First-principles data

HSE06 gives Li₂MgBeH₆ in No. 2 a calculated min. direct gap of 4.53 eV.
r2SCAN predicts that Mn₃Ir in No. 194 has a ΔHf of -0.34 eV/atom.
r2SCAN predicts that NbBe₄Al in No. 65 has a ρ of 4.00 g cm⁻³, a decomposition energy (negative if stable) of 130 meV/atom, a cohesive energy of the solid of 4.36 eV/atom and a total DOS at the Fermi energy of 0.28 per eV per atom.
PBE predicts that orthorhombic lanthanum scandate in No. 62 has a magnetic moment per atom of 0.00 μB/atom.
r2SCAN+rVV10 gives Rb₃Pt₂Sc₃S₁₀ in No. 8 a ρ of 4.07 g cm⁻³ and a decomposition energy (negative if stable) of 28 meV/atom.
r2SCAN predicts that Na₂ZrS₃ in No. 44 has a magnetic moment per atom of 0.00 μB/atom.
r2SCAN gives Chevrel-phase SrMo₆S₈ a magnetic moment per atom of 0.12 μB/atom.
r2SCAN+rVV10 gives Li₆NBr₃ in No. 225 a mean atomic volume of 17.7 A^3/atom. Experimentally, it has a volume of 17.59 Å³/atom (diffraction).
r2SCAN predicts that NaNiH₃ in No. 221 has a calculated band gap of 0.29 eV.
PBE linear response, mean field gives Fe₇Ge in No. 229 (transition: Curie) a Curie temperature TC in the mean-field approximation (linear-response method) of 1526 K.
HSE06 predicts that Mg2SnF6 in P-31m has a calculated min. direct gap of 5.73 eV, a ρ of 3.77 g cm⁻³ and a decomposition energy (negative if stable) of 50 meV/atom.
r2SCAN gives RbFe4S5 in C2/m a ρ of 3.06 g cm⁻³, a decomposition energy (negative if stable) of 7 meV/atom and a cohesive energy of the solid of 4.19 eV/atom.
HSE06 gives TlTaSe₃ in No. 186 a calculated band gap of 0.00 eV.
r2SCAN predicts that hafnium oxide in No. 139 has a mean atomic volume of 21.6 A^3/atom. When HfO2 (P21/c) is measured, the volume is 11.53 Å³/atom (diffraction).
r2SCAN predicts that Li₂PdBi in No. 216 has a ΔHf of -0.54 eV/atom.
r2SCAN+U gives NiRuCl₆ in No. 149 a maximum magnetic moment on an individual atom of 1.65 Bohr magnetons, a saturation magnetization of 0.00 T and an energy gain of the FM state over the most stable alternative spin configuration of -14 meV per magnetic atom.